Ga₄C [Pm-3m] by GGA-PBE => formation enthalpy 0.66 eV per atom
Sn₂Ge₂Se₃Te [P4/mmm] by PET-OMAD-S (machine-learned potential) => wavenumber of the lowest-lying optical phonon at the Brillouin zone centre (negative if imaginary) -110.0 cm⁻¹
Ga₆Al₂P₇As [P3m1] by PBEsol+D3(BJ) (remark: doubtful: it includes the strain energy of another functional's geometry) => formation enthalpy -0.36 eV per atom
SrAl₆HfO₁₂ [C2], -1.5% biaxial strain in the (001) plane by HSE06@PBE => calculated band gap 5.22 eV
Mg2Al5 [I4/mmm] by GGA-PBE => volume per atom 18.2 Å³ per atom
Co₂PdPtCu₄ [P4mm] by GGA-PBE => volume per atom 12.8 Å³ per atom
ZrN [P63/mmc], started as P63/mmc by PET-OMAD-S (machine-learned potential) => volume per atom 11.7 Å³ per atom; vs measured: ZrN (Fm-3m): volume = 11.99 Å³/atom (diffraction)
cubic perovskite strontium tin oxide, +2% uniaxial strain along [111] by PBE0@PBE => calculated band gap 3.20 eV; vs measured: unstrained SrSnO3 (Pnma): band gap = 4.16 eV
Zr₄Co₇Ge₆ [Im-3m], +1% uniaxial strain along [001], other dimensions held by r²SCAN => electronic density of states near the Fermi level (within about 0.4 eV) 0.443 states/eV per atom, ΔE vs. the undeformed cell 1.328 meV per atom, uniaxial tensile stress (negative in compression) 2.954 GPa
CsNiP3O9 [R3] by revTPSS => calculated band gap 2.26 eV
Zr₃TiN₄ [I4/mmm] by DFT-LDA => calculated band gap 0.00 eV
Rh₃Ag₃Sb₂ [P4mm], on the lattice of Co3Ag3Sb2 by r²SCAN => electronic density of states near the Fermi level (within about 0.2 eV) 0.504 states/eV per atom
CdSnO3 [R32] by GGA-PBE => calculated lowest direct band-gap energy E_dir 0.711 eV; vs measured: CdSnO3 (Pnma): band gap = 3.0 eV (powder)
Pb6MgSe7 [R-3m] by GGA-PBEsol => volumetric mass density 7.924 g/cm³, mean NN distance 2.991 Å, lattice parameter along the a axis 4.248 Å, lattice parameter c 73.22 Å, average distance from the Mg site to its 6 nearest neighbors 2.827 Å
GaAlO₃ [R-3] by GGA-PBE => harmonic average of the effective mass of holes over crystal directions 1.713 m₀
PbGeO2 [Cmc21], on the lattice of SnGeO2 by rev-vdW-DF2 => mean NN distance 2.011 Å, average distance from the Pb site to its 4 nearest neighbors 2.426 Å
CuAu-I AlInAs₂, -0.8% uniaxial strain along [110] by PBEsol+D3 => volume per atom 24.8 Å³ per atom
ScNbSiGe [Pmc2₁] by GGA-PBEsol => calculated band gap 0.00 eV
Ca2TiSnO6 [Pmm2] by GGA-PBE => calculated lowest direct band-gap energy E_dir 3.344 eV
cubic lanthanum oxide fluoride [F-43m] by LDA (VWN) (remark: doubtful: it includes the strain energy of another functional's geometry) => structural energy difference relative to the P4/nmm form 40.92 meV per atom
CrS [P63/mmc] by revTPSS => electronic density of states near the Fermi level (within about 0.2 eV) 0.668 states/eV per atom, ⟨vF⟩ 2.843 10⁵ m/s, maximum local spin moment 2.666 μ_B; vs measured: CrS (C2/c): ordered moment = 3.4 μB (for Cr, 77 K)
Ga5P3As2 [R3m], +2.4% biaxial strain in the (0001) plane, other dimensions held by GGA-PBE => mean NN distance 2.432 Å, min. P–1NN distance 2.401 Å, maximum first-shell P–neighbour separation r_max 2.460 Å
CuGaPCl [I2₁2₁2₁] by GGA-PBE => lattice parameter along the a axis 5.649 Å, b 5.789 Å, lattice parameter c 10.73 Å, volumetric mass density 3.778 g/cm³, mean NN distance 2.316 Å, min. P–1NN distance 2.214 Å
TiOsTe [F-43m] by GGA-PBEsol => volume per atom 18.9 Å³ per atom